DFT results

crystal & symmetry & system & method & result & observed \\
\hline
Mg2GeSiP4 & I-4, no. 82 & at 10 gigapascals & PBEsol & length of lattice vector a 5.942 Å; unit cell dimension c 8.227 Å; ρ 3.123 g/cm³; average nearest-neighbor distance 2.258 Å & - \\
Ag6AsPS6 & R3, no. 146 & - & r2SCAN & length of lattice vector a 10.59 Å; unit cell dimension c 9.251 Å; ρ 5.238 g/cm³; average nearest-neighbor distance 2.308 Å; shortest As–neighbor distance in the first coordination shell 2.283 Å; first-shell As bond distance (max.) 2.283 Å & - \\
Li6O2ClBr & P4/mmm, no. 123 & (001) in-plane biaxial strain of -2% & r2SCAN & length of lattice vector a 3.824 Å; unit cell dimension c 7.923 Å; ρ 2.709 g/cm³; average nearest-neighbor distance 2.084 Å; shortest Li–neighbor distance in the first coordination shell 1.912 Å; first-shell Li bond distance (max.) 2.024 Å & - \\
SrV3O7 & Pmmn, no. 59 & - & PBE+U & length of lattice vector a 5.379 Å; b 10.60 Å; unit cell dimension c 5.655 Å & a = 5.296, b = 10.532, c = 5.306 Å (262 K, diffraction, on the paper's own axes) \\
AlB3P4 & Imm2, no. 44 & at 2 gigapascals & PBE+D3(BJ) & length of lattice vector a 3.317 Å; b 12.74 Å; unit cell dimension c 5.964 Å; ρ 2.415 g/cm³; average nearest-neighbor distance 1.902 Å; average first-shell bond length around the P site 1.903 Å & - \\
W2CrO9 & Cmmm, no. 65 & - & PBE & length of lattice vector a 7.435 Å; b 12.45 Å; unit cell dimension c 3.791 Å; ρ 5.333 g/cm³; average nearest-neighbor distance 1.866 Å & - \\
Lu2ScInN4 & I-4m2, no. 119 & (110) in-plane biaxial strain of -0.75% & PBEsol & length of lattice vector a 4.640 Å; unit cell dimension c 9.197 Å; ρ 9.489 g/cm³; average nearest-neighbor distance 2.270 Å; shortest Sc–neighbor distance in the first coordination shell 2.243 Å; first-shell Sc bond distance (max.) 2.320 Å & - \\
orthorhombic germanium(II) sulfide & - & [001] axis strained uniaxially by -2% & rev-vdW-DF2 & length of lattice vector a 10.59 Å; b 3.716 Å; unit cell dimension c 4.191 Å; ρ 4.216 g/cm³; average nearest-neighbor distance 2.455 Å; shortest Ge–neighbor distance in the first coordination shell 2.455 Å & GeS (Pnma): a = 10.44, b = 3.65, c = 4.3 Å (diffraction, on the paper's own axes); unstrained GeS (orthorhombic, Pnma): density = 4.24 g/cm³ \\
monoclinic lanthanum orthotantalate & - & - & PBEsol & length of lattice vector a 7.627 Å; b 5.531 Å; unit cell dimension c 7.786 Å; ρ 7.908 g/cm³; average nearest-neighbor distance 2.030 Å; conventional-cell β 101.0 ° & a = 7.701, b = 5.561 Å (monoclinic P21/c, ceramic, powder XRD, on the paper's own axes) \\
Fe2Si (diiron silicide) & P63/mmc, no. 194 & at 3 gigapascals & PBEsol & length of lattice vector a 3.952 Å; unit cell dimension c 4.802 Å; ρ 7.145 g/cm³; average nearest-neighbor distance 2.322 Å; shortest Si–neighbor distance in the first coordination shell 2.282 Å; first-shell Si bond distance (max.) 2.578 Å & Fe2Si (phase not stated) at ambient pressure: density = 7 g/cm³ \\
Ti3VO8 & Cm, no. 8 & (001) in-plane biaxial strain of -1% & PBE & length of lattice vector a 12.16 Å; b 3.725 Å; unit cell dimension c 6.645 Å; ρ 3.719 g/cm³; average nearest-neighbor distance 1.839 Å; shortest V–neighbor distance in the first coordination shell 1.665 Å & - \\
PtCoSi4 & R-3m, no. 166 & at 16 gigapascals & PBEsol & length of lattice vector a 3.785 Å; unit cell dimension c 38.06 Å; ρ 7.731 g/cm³; average nearest-neighbor distance 2.267 Å; ⟨dNN⟩ (Pt site, 8-fold coordination) 2.414 Å & - \\
HfVRe & Imma, no. 74 & - & PBEsol & length of lattice vector a 5.160 Å; b 5.189 Å; unit cell dimension c 7.296 Å; ρ 14.13 g/cm³; average nearest-neighbor distance 2.729 Å; shortest V–neighbor distance in the first coordination shell 2.580 Å & - \\
Ta2Nb2C2TeS & Pmm2 & +1% uniaxial strain along [010] & PBE & length of lattice vector a 3.104 Å; b 3.268 Å; unit cell dimension c 11.82 Å; ρ 10.13 g/cm³; average nearest-neighbor distance 2.394 Å; shortest C–neighbor distance in the first coordination shell 2.248 Å & - \\
beta-nickel diarsenate & C2/m, no. 12 & - & PBE+U & length of lattice vector a 6.457 Å; b 8.683 Å; unit cell dimension c 4.827 Å; conventional-cell β 101.6 ° & - \\
InGaSb2 & Cm, no. 8 & - & LDA & length of lattice vector a 14.73 Å; b 4.430 Å; unit cell dimension c 12.52 Å; ρ 5.780 g/cm³; average nearest-neighbor distance 2.670 Å & - \\
In2AlAsSb2 & Imm2, no. 44 & at 4.5 gigapascals & r2SCAN & length of lattice vector a 4.309 Å; b 13.03 Å; unit cell dimension c 6.096 Å; ρ 5.580 g/cm³; average nearest-neighbor distance 2.557 Å; shortest Al–neighbor distance in the first coordination shell 2.472 Å & - \\
SnSi3Ge4 & Pmm2, no. 25 & - & PBEsol & length of lattice vector a 4.007 Å; b 8.027 Å; unit cell dimension c 5.678 Å; ρ 4.487 g/cm³; average nearest-neighbor distance 2.423 Å & - \\
ZnSiSb2 & P4/mmm, no. 123 & - & PBEsol & length of lattice vector a 3.534 Å; unit cell dimension c 6.685 Å; ρ 6.702 g/cm³; average nearest-neighbor distance 2.989 Å & - \\
BaCu2SnSe4 & Ama2 & - & PBE & length of lattice vector a 11.23 Å; b 11.45 Å; unit cell dimension c 6.853 Å; ρ 5.268 g/cm³; average nearest-neighbor distance 2.595 Å; shortest Sn–neighbor distance in the first coordination shell 2.594 Å & a = 11.121, b = 11.237, c = 6.753 Å (298 K, diffraction, on the paper's own axes), density = 5.555 g/cm³ (orthorhombic, X-ray density) \\
Ruddlesden–Popper Sr2FeO3F & - & (001) in-plane biaxial strain of +1% & PBE & length of lattice vector a 3.917 Å; unit cell dimension c 13.24 Å; ρ 4.873 g/cm³; average nearest-neighbor distance 2.184 Å; shortest F–neighbor distance in the first coordination shell 2.485 Å; first-shell F bond distance (max.) 3.239 Å & unstrained Sr2FeO3F (P4/nmm): a = 3.866, c = 13.177 Å \\
ZrMn2Fe4Al6 & Immm & - & PBE & length of lattice vector a 4.952 Å; b 8.427 Å; unit cell dimension c 8.662 Å & - \\
LiBaF3 & Pm-3m & - & PBEsol & length of lattice vector a 3.955 Å; ρ 5.403 g/cm³; average nearest-neighbor distance 2.141 Å & a = 3.995 Å (perovskite), density = 5.2 g/cm³ \\
SrIn2As2 & P63/mmc & -3.6% uniaxial strain along [11-20] & r2SCAN & length of lattice vector a 4.241 Å; unit cell dimension c 18.38 Å; ρ 5.543 g/cm³; average nearest-neighbor distance 2.779 Å; shortest In–neighbor distance in the first coordination shell 2.690 Å; first-shell In bond distance (max.) 2.790 Å & unstrained SrIn2As2 (hexagonal EuIn2P2 type, P63/mmc): a = 4.222, c = 18.11 Å (single crystal, 200 K, single-crystal X-ray diffraction) \\